When Si6Ta2Ti (C222) is calculated with MACE-MPA-0 (machine-learned potential), the volume is 14.3 Å³ per atom. When cubic CsMnF3 (Pm-3m) is calculated with PBE (remark: not the ground state), the volume is 16.9 Å³ per atom. When CaAl2HfO6 (Imm2) (at 9 GPa) is calculated with PET-OMat-S (machine-learned potential), the volume is 9.7 Å³ per atom. When Mg2Mn2N (P4/mmm) is calculated with PET-OMat-S (machine-learned potential), the volume is 14.2 Å³ per atom. We ran PBE+U on B4EuPd4 (P4_2/n) and found that its volume is 13.6 Å³ per atom. We ran LDA on Cr3MnTe4 (P2/m) and found that its volume is 20.4 Å³ per atom. When h-BaO3Ti (-1% uniaxial deformation along [0001]) is calculated with rigid-ion Morse (force field), the volume is 13.2 Å³ per atom. Experimentally, unstrained BaO3Ti (P63/mmc) has a volume of 13.21 Å³/atom (296 K, diffraction). When tetragonal As2BaNi2 (at a pressure of 4 GPa) is calculated with MACE-MPA-0 (machine-learned potential), the volume is 19.1 Å³ per atom. When Mn6Pt5Cu (Pmmm) (-0.8% biaxial strain in the (010) plane) is calculated with PBE, the volume is 14.7 Å³ per atom. When O4SZn (F-43m) is calculated with PBEsol+U, the volume is 18.4 Å³ per atom. Experiment gives O4SZn (Pnma) a volume of 11.55 Å³/atom (diffraction). We ran r2SCAN on CaPd5 (P6/mmm) ((0001) biaxial strain, ε = +1.6%) and found that its volume is 18.3 Å³ per atom. Experimentally, unstrained CaPd5 (P6/mmm) has a volume of 16.15 Å³/atom (diffraction). When Ge4Nb3Sb2TaZn2 (I4mm) is calculated with SevenNet-l3i5 (machine-learned potential), the volume is 18.5 Å³ per atom. When GaLiSe2 (Ima2) is calculated with revPBE+D3(BJ), the volume is 22.1 Å³ per atom. Measurements on GaLiSe2 (Pna21) find a volume of 22.98 Å³/atom (diffraction). When Nb4AsP3 (C2) (+2.25% biaxial strain in the (010) plane) is calculated with PBEsol, the volume is 16.3 Å³ per atom. When ScGeBi3S7 (P3m1) is calculated with r²SCAN+rVV10, the volume is 24.0 Å³ per atom. We ran PBEsol on Al3Ga4InSb8 (R3m) and found that its volume is 29.6 Å³ per atom. We ran PET-OMat-S (machine-learned potential) on YGa2Al3N6 (Cm) and found that its volume is 12.1 Å³ per atom. When O3Sc2 (Pna2_1) is calculated with CHGNet 0.3.0 (machine-learned potential), the volume is 12.6 Å³ per atom. Experimentally, O3Sc2 (Ia-3) has a volume of 11.89 Å³/atom (296 K, diffraction). When CaO4Zn3 (I-42m) (+1% uniaxial deformation along [100]) is calculated with PET-OMat-S+D3(BJ) (machine-learned potential), the volume is 13.2 Å³ per atom. We ran PBE on ZrSiSe4 (Cmmm) and found that its volume is 24.0 Å³ per atom. When Sc2AgAl (F-43m) is calculated with PET-MAD-S 1.6 (machine-learned potential), the volume is 19.2 Å³ per atom. We ran PBEsol on Cu2CdSnO4 (C2/m) and found that its volume is 13.8 Å³ per atom. When Cu2FeSiTe4 (Fmm2) ((001) biaxial strain, ε = +1.6%) is calculated with SevenNet-0 (machine-learned potential), the volume is 27.0 Å³ per atom. We ran r2SCAN on WTiO4 (I-4m2) (+3% biaxial strain in the (001) plane) and found that its volume is 11.6 Å³ per atom.